DFT results

When rhombohedral BiF₄Li (R3̄m) is calculated with PET-MAD-S 1.6+D3(BJ) (machine-learned potential), the elastic constant C44 is 30.03 GPa, the Poisson's ratio (Hill average) is 0.333, the longitudinal speed of sound in a polycrystal is 3.601 km/s, the transverse speed of sound in a polycrystal is 1.803 km/s and the elastic Debye temperature is 253.4 K.
We ran DFT-LDA on Ti7Ag3Al4 (P4mm) (on the lattice of Ti7Cu3Al4) and found that its density of states within about 0.4 eV of the Fermi level is 0.948 states/eV per atom.
When hexagonal LiO (P63/mmc) is calculated with GW (G0W0@PBE), the calculated band gap is 5.32 eV. As measured, it has an optical gap of 3.0 eV (powder, 295 K, UV/Vis diffuse reflectance).
When tetragonal BaO₉Sn₃Sr₂ (P4/mmm) (+3% (001) biaxial strain) is calculated with GGA-PBEsol, the strain normal to the (001) plane is -1.488 %.
We ran GGA-PBE on rhombohedral GaN₅Sc₄ (R3̄m) and found that its electron effective mass is 0.31 m_e.
We ran MACE-MPA-0 (machine-learned potential) on trigonal C₆Si₅Sn (P3m1) (-1.2% (101̄0) biaxial strain) and found that its energy relative to the unstrained cell is 4.616 meV/atom and its mean in-plane stress, positive in tension is -5.492 GPa.
When monoclinic MoSi₆W₂ (C2/m) (+1.5% (001) biaxial strain) is calculated with LAK, the calculated band gap is 0.00 eV.
We ran GGA-PBE on trigonal Al₂GaSiSr (P3̄m1) and found that its bulk modulus is 51 GPa.
When trigonal AsCdMg₂P (P3m1) (+2.4% (0001) biaxial strain) is calculated with SevenNet-l3i5 (machine-learned potential), the energy relative to the unstrained cell is 7.745 meV/atom and the mean in-plane stress, positive in tension is 2.342 GPa.
When rhombohedral Ge₃Hf₃N₈ (R3) is calculated with SevenNet-0 (machine-learned potential), the shear modulus (Hill average) is 40.05 GPa, the Young's modulus (Hill average) is 110.7 GPa, the elastic constant C11 is 198.7 GPa, the elastic constant C12 is 117.7 GPa, the elastic constant C13 is 136.2 GPa and the elastic constant C33 is 254.2 GPa.
We ran PBE+D3(BJ) on NbSSe (P3m1) and found that its volume is 19.5 Å³/atom.
When monoclinic N₆Nb₄TiZr (C2) (+0.8% (001) biaxial strain) is calculated with r²SCAN, the density of states within about 0.4 eV of the Fermi level is 0.365 states/eV per atom, the energy relative to the unstrained cell is 1.862 meV/atom and the mean in-plane stress, positive in tension is 3.531 GPa.
We ran GGA-PBEsol on tetragonal Ba₂O₆SnZr (P4/mmm) and found that its electron effective mass is 0.40 m_e.
We ran GGA-PBEsol on trigonal GeSi (P3m1) (+1.2% (0001) biaxial strain) and found that its energy relative to the unstrained cell is 3.628 meV/atom and its mean in-plane stress, positive in tension is 2.227 GPa.
We ran GGA-PBE on Cr2Tl (I4/mmm) (+0.5% uniaxial strain along [001]) and found that its volume is 15.3 Å³/atom.
We ran r²SCAN on orthorhombic HfN₄TiZr₂ (Pmm2) (-1% (001) biaxial strain) and found that its lattice constant a is 3.089 Å, its lattice constant b is 5.330 Å, its lattice constant c is 5.426 Å, its density is 8.639 g/cm³, its mean distance to the nearest neighbour is 2.213 Å and its shortest distance from N to its first shell of neighbours is 2.189 Å.
We ran r²SCAN on Pd (Fm-3m) and found that its bulk modulus is 185 GPa. Experiment gives it a bulk modulus of 189 GPa (fcc).
When CsCl-type AlFe (-0.8% (001) biaxial strain) is calculated with revPBE, the volume is 12.1 Å³/atom. Experiment gives unstrained AlFe (Pm-3m) a volume of 12.32 Å³/atom (diffraction).
When rhombohedral Ge₄Se₃SnTe₂ (R3m) is calculated with PET-OMAD-S (machine-learned potential), the shear modulus (Hill average) is 22.76 GPa, the Young's modulus (Hill average) is 57.65 GPa, the elastic constant C11 is 87.83 GPa, the elastic constant C12 is 24.08 GPa, the elastic constant C13 is 30.59 GPa and the elastic constant C33 is 43.21 GPa.
When orthorhombic IrMo₂O₈Ru (Cmmm) is calculated with GGA-PBE, the density of states within about 0.4 eV of the Fermi level is 0.463 states/eV per atom.
When cubic Li (Im3̄m) is calculated with GGA-PBE, the elastic constant C44 is 11.55 GPa and the Poisson's ratio (Hill average) is 0.359. As measured, it has a C44 of 8.78 GPa (bcc, single crystal, 298 K) and a Poisson's ratio of 0.359 (bcc).
We ran GGA-PBE on trigonal Ag₃CsO₂ (P3̄m1) and found that its hole mass (harmonic mean over directions) is 0.752 m_e.
We ran HSE06@PBE on rhombohedral MgO₂Zn (R3m) (-2.25% biaxial strain parallel to (101̄0), zero out-of-plane strain) and found that its calculated band gap is 3.58 eV. As measured, Mg0.5Zn0.5O (alloy) has a band gap of 4.5 eV (film, metastable solid solution).
We ran r²SCAN on trigonal Ag₃In (P3̄m1) (+2.4% (0001) biaxial strain) (remark: without LO-TO splitting) and found that its highest zone-center phonon is 158 cm-1.
When a freestanding sheet of Br₃ClMgNi is calculated with WC, the largest spin moment on one atom is 1.371 μB.
When trigonal S₄TiZr (P3̄m1) (+2.4% (0001) biaxial strain) is calculated with DFT-LDA, the calculated band gap is 0.16 eV.
We ran r²SCAN on orthorhombic GeNV₃ (Cmcm) and found that its lattice constant a is 3.025 Å, its lattice constant b is 10.04 Å, its lattice constant c is 7.725 Å, its density is 6.782 g/cm³, its mean distance to the nearest neighbour is 2.099 Å and its shortest distance from Ge to its first shell of neighbours is 2.552 Å.
When hexagonal AlC₂GaW₄ (P6̄m2) is calculated with GGA-PBE, the calculated band gap is 0.00 eV.
When a freestanding sheet of MoSe₄W (+0.75% uniaxial strain along the shortest lattice vector) is calculated with GGA-PBE (remark: doubtful: the k-points may have missed a band edge, or a crossing of bands), the calculated band gap is 1.44 eV.
When HfZrSe3O3 (Pm) is calculated with PBE+D3(BJ), the mean distance from the O site to its first shell of neighbours is 2.018 Å.
We ran GGA-PBE on tetragonal CrO₄Y (I4₁/a) (+1% (001) biaxial strain) and found that its magnetic moment is 0.17 μB/atom.
We ran GGA-PBEsol on monoclinic Pb₅S₆Sn₅Te₄ (Cm) (+1.2% (100) biaxial strain) and found that its lattice constant a is 30.47 Å, its lattice constant b is 4.324 Å, its lattice constant c is 8.739 Å, its density is 6.781 g/cm³, its mean distance to the nearest neighbour is 2.882 Å and its shortest distance from Te to its first shell of neighbours is 3.036 Å.